{"compound": "NiSiTi", "space_group": "P-62m", "method": "SevenNet-0 (machine-learned potential)", "remark": "without LO-TO splitting", "ω_max(Γ) [cm⁻¹]": 392}
{"compound": "GaLa5Se4", "space_group": "I4/m", "method": "DFT-PBEsol", "remark": "without LO-TO splitting", "ω_max(Γ) [cm⁻¹]": 176}
{"compound": "ordered Ga0.2Al0.8N", "space_group": "I-4", "method": "PET-MAD-S 1.6+D3(BJ) (machine-learned potential)", "remark": "without LO-TO splitting", "ω_max(Γ) [cm⁻¹]": 736}
{"compound": "CuInS2", "space_group": "Pna21", "method": "DFT-PBEsol", "remark": "without LO-TO splitting", "ω_max(Γ) [cm⁻¹]": 327, "lab value": "CuInS2 (I-42d): highest zone-centre phonon = 328 cm⁻¹ (infrared spectroscopy)"}